{"formula": "Co7PtNi2", "sg": "P3m1", "xc": "PBEsol+DMFT", "largest lasting moment of a d shell in the paramagnet [μB]": 1.061, "largest instantaneous moment of a d shell [μB]": 1.711, "mass enhancement of the quasiparticles": 2.441}
{"formula": "CaGa2GeO6", "sg": "R-3", "xc": "GGA-PBEsol", "elastic constant C33 [GPa]": 159.3, "elastic constant C44 [GPa]": 38.46, "Poisson's ratio (Hill average)": 0.273, "longitudinal speed of sound in a polycrystal [km/s]": 6.575, "transverse speed of sound in a polycrystal [km/s]": 3.674, "elastic Debye temperature [K]": 531.6}
{"formula": "RhGe2", "sg": "Fm-3m", "xc": "LDA", "energy of formation [eV per atom]": -0.35}
{"formula": "MgIrAgIn", "sg": "P-42m", "xc": "GGA-PBEsol", "volume [Å³ per atom]": 16.8}
{"formula": "Ag6SnSO8", "sg": "I41/amd", "case": "-1% isotropic strain within the (110) plane", "xc": "GAM", "volume [Å³ per atom]": 16.8}
{"formula": "tetragonal Cr2B", "case": "4.5 GPa", "xc": "r²SCAN", "volume [Å³ per atom]": 9.1, "experimental value": "Cr2B (I4/mcm) at ambient pressure: volume = 9.67 Å³/atom (diffraction)"}
{"formula": "Cr2SnC", "sg": "R3m", "xc": "r²SCAN", "calculated band gap [eV]": 0.00}
{"formula": "SbBN2", "sg": "P21/m", "xc": "r2SCAN+D3(BJ)", "remark": "doubtful", "density of states within about 0.2 eV of the Fermi level [states/eV per atom]": 0.077}
{"formula": "NbVBr6", "sg": "P-31m", "xc": "MS0", "largest spin moment on one atom [μB]": 2.422}
{"formula": "Mg2SnS4", "sg": "P-3m1", "xc": "MACE-MPA-0 (machine-learned potential)", "lowest optical phonon at the zone centre (negative if imaginary) [cm⁻¹]": 72.42}
{"formula": "ordered FeAl1.5Ga0.5", "sg": "Fd-3m", "case": "in the unit cell of Fe2Al3Si", "xc": "GGA-PBEsol", "density of states within about 0.4 eV of the Fermi level [states/eV per atom]": 0.648}
{"formula": "BeAg2GeS4", "sg": "I-4", "xc": "PET-OMat-S (machine-learned potential)", "elastic constant C44 [GPa]": 26.57, "Poisson's ratio (Hill average)": 0.339, "longitudinal speed of sound in a polycrystal [km/s]": 4.673, "transverse speed of sound in a polycrystal [km/s]": 2.306, "elastic Debye temperature [K]": 283.2}
{"formula": "Fe2Pt3Ni2", "sg": "C2/m", "xc": "r²SCAN", "net moment [μB per atom]": 1.26}
{"formula": "C14H8Se2", "sg": "Pbca", "case": "1 GPa", "xc": "HSE06+D3", "volume [Å³ per atom]": 10.9, "experimental value": "C14H8Se2 (Pbca) at ambient pressure: volume = 11.95 Å³/atom (293 K, diffraction)"}
{"formula": "BaSr3S4", "sg": "P4/mmm", "xc": "r²SCAN", "volume [Å³ per atom]": 29.1}
{"formula": "Hf3Cr2C2N3", "sg": "R3m", "xc": "SCAN+rVV10", "net moment [μB per atom]": 0.53}